First-principles data

crystal	space group	case	experiment	functional	result
InGaPAs	I212121, no. 24	-	-	GGA-PBE	calculated largest eigenvalue gap in the neighborhood of the Fermi level 0.301 eV; calculated gap between the highest occupied and lowest unoccupied levels 0.301 eV
AlN	-	sheet	-	HSE	calculated largest eigenvalue gap in the neighborhood of the Fermi level 4.116 eV; calculated gap between the highest occupied and lowest unoccupied levels 4.116 eV
TiSiO4	C2, no. 5	-	-	HSE	calculated largest eigenvalue gap in the neighborhood of the Fermi level 5.661 eV; calculated gap between the highest occupied and lowest unoccupied levels 5.661 eV
InGa3Se2S2	P3m1, no. 156	-	-	HSEsol	calculated largest eigenvalue gap in the neighborhood of the Fermi level 1.651 eV; calculated gap between the highest occupied and lowest unoccupied levels 1.651 eV
Ga2SeS	R3m, no. 160	-	-	HSE	calculated largest eigenvalue gap in the neighborhood of the Fermi level 2.063 eV; calculated gap between the highest occupied and lowest unoccupied levels 2.063 eV
α-Ga2O3	R-3c	-	band gap = 5.1 eV (α, corundum)	HSE	calculated largest eigenvalue gap in the neighborhood of the Fermi level 4.522 eV; calculated gap between the highest occupied and lowest unoccupied levels 4.522 eV
KNaSe	F-43m, no. 216	Sb_Se defect, 1 in 8	-	HSEsol	calculated largest eigenvalue gap in the neighborhood of the Fermi level 1.419 eV; calculated gap between the highest occupied and lowest unoccupied levels 0.000 eV; net magnetic moment of the simulation cell (spin only) 1 μB; largest single-site spin moment (m_max) 0.485 μB
Mo2S3Se	P3m1, no. 156	-	Mo2S3Se (alloy, P63/mmc): optical gap = 1.79 eV (1 layer, photoluminescence)	DFT-LDA	calculated largest eigenvalue gap in the neighborhood of the Fermi level 0.628 eV; calculated gap between the highest occupied and lowest unoccupied levels 0.628 eV
Li2GaAlTe4	I-4	-	-	GGA-PBE	calculated largest eigenvalue gap in the neighborhood of the Fermi level 1.715 eV; calculated gap between the highest occupied and lowest unoccupied levels 1.715 eV
Rb2ZnNiCl6	P-3	-	-	HSE	calculated largest eigenvalue gap in the neighborhood of the Fermi level 3.691 eV; calculated gap between the highest occupied and lowest unoccupied levels 3.691 eV; largest single-site spin moment (m_max) 1.608 μB
GeSi3	C2/m	-	-	GGA-PBEsol	calculated largest eigenvalue gap in the neighborhood of the Fermi level 0.436 eV; calculated gap between the highest occupied and lowest unoccupied levels 0.436 eV
MoWSe4	-	two-dimensional structure	-	HSE	calculated largest eigenvalue gap in the neighborhood of the Fermi level 2.099 eV; calculated gap between the highest occupied and lowest unoccupied levels 2.099 eV
Cs2ReCl6	Fm-3m, no. 225	V_Cs[0] defect, 36-atom cell	-	GGA-PBE	calculated largest eigenvalue gap in the neighborhood of the Fermi level 1.055 eV; calculated gap between the highest occupied and lowest unoccupied levels 0.000 eV
GaS	-	neutral Ga vacancy in a sheet, 36-atom cell	-	HSE	calculated largest eigenvalue gap in the neighborhood of the Fermi level 2.126 eV; calculated gap between the highest occupied and lowest unoccupied levels 0.234 eV; largest single-site spin moment (m_max) 0.183 μB
Al6As3SbP2	Cm, no. 8	Sb_Al[0] defect (site 2 of 4), 36-atom cell	-	GGA-PBEsol	calculated largest eigenvalue gap in the neighborhood of the Fermi level 0.274 eV; calculated gap between the highest occupied and lowest unoccupied levels 0.232 eV
fergusonite LaNbO4	-	-	band gap = 4.35 eV (monoclinic fergusonite, powder, UV-vis diffuse reflectance)	HSE06@PBE	calculated largest eigenvalue gap in the neighborhood of the Fermi level 5.580 eV; calculated gap between the highest occupied and lowest unoccupied levels 5.580 eV